DFT results

HfZr2N3 (space group No. 71) was studied in PET-OMat-S (machine-learned potential), where its softest optical mode frequency at q = 0 (negative if unstable) equals 123.7 cm^-1.
Within PET-MAD-S 1.6 (machine-learned potential), NbTlCGe (space group No. 160) is found to have a volume of 21.1 Å^3/atom.
Within PET-MAD-S 1.6 (machine-learned potential), Al2InAsSb2 (space group No. 8) is found to have a formation energy per atom of -0.32 eV/atom.
Within DFT (PBE), RuScLa2O6 (space group No. 123) (remark: doubtful) is found to have a spin polarization near the Fermi level of -38.72 % and a largest atomic spin magnetic moment of 0.671 Bohr magnetons.
Within MACE-MPA-0 (machine-learned potential), AuInO2 (space group R-3m) is found to have a volume of 15.6 Å^3/atom.
TiLi2F6 (space group No. 136) (-0.5% [100] uniaxial strain) was studied in DFT (PBE), where its calculated electronic band gap equals 4.52 eV.
Ti3Ca2BaO9 (space group No. 65) was studied in DFT (PBE), where its volume equals 12.2 Å^3/atom.
Experimentally, PbSe (Fm-3m) has a bulk modulus of 47.9 GPa (rock salt, 298 K, high-pressure neutron powder diffraction). Within DFT-LDA, rock-salt PbSe (space group No. 225) is found to have a K0 of 58 GPa.
LiNbS2 (space group P-6m2) was studied in DFT (PBE), where its calculated electronic band gap equals 0.00 eV.
Within DFT (PBE), NiAs-type TiSb (space group P63/mmc) is found to have a softest optical mode frequency at q = 0 (negative if unstable) of 136.9 cm^-1.
Within SevenNet-0 (machine-learned potential), Mo4AlZrN6 (space group No. 164) is found to have a C44 of 81.14 GPa.
When Se (P21/c) at ambient pressure is measured, the volume is 30.28 Å³/atom (diffraction). Within DFT (PBEsol), Se (space group C2/m) (at 6 GPa) is found to have a volume of 20.3 Å^3/atom.
NbYO4 (space group No. 115) was studied in DFT-LDA (remark: doubtful), where its mean distance to the closest neighbouring atom equals 2.084 Å.
Within rev-vdW-DF2, GeSi5C5Sn (space group No. 156) is found to have a DOS near EF (about ±0.4 eV) of 0.153 states/eV per atom.
WZrLi2O6 (space group No. 146) was studied in DFT (PBEsol) (remark: doubtful), where its average electron effective mass equals 1.26 m_e.
Within MACE-MPA-0 (machine-learned potential), Rh3Si2 (space group No. 164) (-3% equibiaxial strain in (10-10)) is found to have a strain energy of 26.24 meV per atom and an average in-plane stress (tensile positive) of -10.32 GPa.
Within PET-MAD-S 1.6+D3(BJ) (machine-learned potential), Hf3S4Se2 (space group No. 156) is found to have a softest optical mode frequency at q = 0 (negative if unstable) of 11.76 cm^-1.
Mg2HgO3 (space group P-3m1) was studied in DFT-LDA (remark: doubtful), where its harmonic average of the effective mass of holes over crystal directions equals 1.403 m_e.
PbCO3 (space group No. 160) was studied in MACE-MPA-0 (machine-learned potential), where its softest optical mode frequency at q = 0 (negative if unstable) equals 78.39 cm^-1.
Within DFT (PBEsol), Al2In4B2Sb3As5 (space group No. 38) (remark: doubtful: it includes the strain energy of another functional's geometry) is found to have a formation energy per atom of 0.04 eV/atom.
GaAlAs2 (space group P-4m2) (on the lattice of GaAlP2) was studied in GW (G0W0@PBE), where its calculated electronic band gap equals 1.76 eV.
Within DFT (PBEsol), GeSi2O6 (space group C222) (at 9 GPa) (remark: doubtful) is found to have a lattice constant c of 5.690 Å.
Within PBE+D3(BJ), Ca3Ga2O5Cl2 (space group I4/mmm) (+1% uniaxial strain along [110]) is found to have a mean transverse strain ε_trans of -0.295 %.
In experiments on unstrained LaHg2 (P6/mmm), the volume is 25.83 Å³/atom (diffraction). Within PET-OMat-S (machine-learned potential), LaHg2 (space group P6/mmm) (-2% biaxial strain in the (0001) plane) is found to have a volume of 26.9 Å^3/atom.